At the vdW-DF2 level, a Ca_Te center (6-fold site) in rhombohedral As2Te3 (substituted fraction x = 1/21) (remark: doubtful: it includes the strain energy of another functional's geometry) shows a substitution energy of -2.3 eV.

According to hybrid DFT (HSE06), a Pb_In center (site 2 of 2) in In2GaP3 [P21] (substituted fraction x = 1/8) has a calculated widest gap near the Fermi level of 0.630 eV and a calculated gap between filled and empty levels of 0.000 eV.

At the DFT (r2SCAN) level, SrMgZn2F8 (010) [Cmmm] (3.5 Å thick film) shows a calculated band gap of 4.4 eV.

At the DFT (PBEsol) level, TiZr2Ga2 [P4/mbm] shows an energy of formation of -0.5 eV per atom.

According to DFT (r2SCAN), Ba2NiZn [R3m] has a volume of 36 Å³ per atom.

At the DFT (PBEsol) level, the (11-20) surface of MgScS2 [R-3m] (3.6 Å film) shows a work function of 3.0 eV.

According to PET-MAD-S 1.6 (machine-learned potential), a neutral Ti-on-Al antisite (site 1 of 3) in Y2TiPt3Al4 [P-4m2] (30-atom cell, from the pure elements) has a defect formation energy of 0.7 eV.

According to hybrid DFT (HSE06), a neutral Ru_Zr center (7-fold site) in Zr5RuSb3 [P63/mcm] (cell size N_atoms = 36) has a density of states within about 0.4 eV of the Fermi level of 0.504 states/eV per atom.

According to r2SCAN+SOC, Sc4As3Te [Cmmm] has a density of states within about 0.4 eV of the Fermi level of 0.292 states/eV per atom.

According to PET-OMat-S (machine-learned potential), MgIr2Zn6 [R-3m] has a bulk modulus of 128 GPa.

According to hybrid DFT (HSE06), CoNi4Ag3 [Cmmm] (remark: doubtful: it includes the strain energy of another functional's geometry) has an energy of mixing from Ni5Ag3 and Co5Ag3 in the Cmmm structure of -16.33 meV/atom.

At the DFT (r2SCAN) level, Fe substituting for Zn (site 1 of 4) in Cd3Zn4O7 [Cm] (1 in 12) shows a lattice constant a of 5.786 Å, a lattice constant b of 3.337 Å, a lattice constant c of 19.82 Å, a mean distance from the doped site to its 4 nearest neighbours of 1.946 Å and a change in volume per atom of 0.363 %.

At the DFT (r2SCAN) level, the (10-10) surface of TiNb2Zn6 [P6/mmm] (18.9 Å film) shows a work function of 4.8 eV.

At the hybrid DFT (HSE06) level, Cs2AgRhF6 (110) [Fm-3m] (6.2 Å thick film) shows a calculated band gap of 3.1 eV.

At the PET-OMat-S (machine-learned potential) level, a neutral Al vacancy in ZrRhAl2 [P4/mmm] (32-atom cell, from the pure elements) shows a defect formation energy of 2.5 eV.

At the PET-OMat-S (machine-learned potential) level, AgCu7 (110) [P4/mmm] (9.2 Å thick film) shows a surface energy of 1.4 J/m².

According to hybrid DFT (HSE06), Cd5CuZnSTe6 [P1] (far pair) (remark: doubtful: it includes the strain energy of another functional's geometry) has an interaction energy of the pair (negative for attraction) of -0.065 eV.

According to HISS, Y7Ni2TeSe [Imm2] has a calculated band gap of 0.0 eV.

At the DFT (r2SCAN) level, CsLiI2 [Immm] (remark: doubtful) shows a hole mass (harmonic mean over directions) of 1.017 m_e.

At the DFT (r2SCAN) level, Pb substituting for Ag in AgCu4Al3 [Pmma] (1 in 4) shows a density of states within about 0.4 eV of the Fermi level of 0.222 states/eV per atom.

According to hybrid DFT (HSE06), GdPtSi (110) [I41md] (7.2 Å thick film) has a net moment of 2.4 μB per atom.

At the vdW-DF-C09 level, Cd substituting for In in MgTiPdIn [P4mm] (1 in 8) (remark: doubtful: it includes the strain energy of another functional's geometry) shows a substitution energy of 0.1 eV.

At the hybrid DFT (HSE06) level, Ta2WN3 (11-20) [P-6m2] (4.4 Å thick film) shows a calculated band gap of 0.0 eV.

At the DFT (r2SCAN) level, NbSn2S4Se2 [C2/m] shows a density of states within about 0.4 eV of the Fermi level of 0.280 states/eV per atom.

According to SG4, Zr2MoB6 (10-10) [P6/mmm] (9.3 Å thick film) has a work function of 4.0 eV.

According to SCAN+rVV10, a Sc_Ti center in MoSi2-type Ti2Pd (substituted fraction x = 1/18) has a density of states within about 0.4 eV of the Fermi level of 0.703 states/eV per atom.

According to PET-OMat-S (machine-learned potential), CaLa2ThN4 [I4/mmm] has a bulk modulus of 122 GPa.

According to DFT (LDA), the (100) surface of Pb4SnTe5 [I4/mmm] (4.5 Å film) (remark: doubtful: it includes the strain energy of another functional's geometry) has a surface energy of 0.3 J/m².

According to hybrid DFT (HSE06), a S_Cl center (4-fold site) in Rb2AgBiCl6 [I4/m] (substituted fraction x = 1/18) (remark: doubtful: it includes the strain energy of another functional's geometry) has a substitution energy of 2.8 eV.

According to HSEsol, beta-Cu2V2O7 [C2/c] (remark: not the ground state) has a volume of 13 Å³ per atom. In experiments on it, the volume is 13.30 Å³/atom (diffraction).

According to DFT (r2SCAN), HfTi2VO8 (001) [Immm] (9.9 Å thick film) has a net moment of 0.1 μB per atom.

At the r2SCAN+rVV10 level, ZrTiPd (001) [P4/nmm] (10.5 Å thick film) shows a work function of 4.3 eV.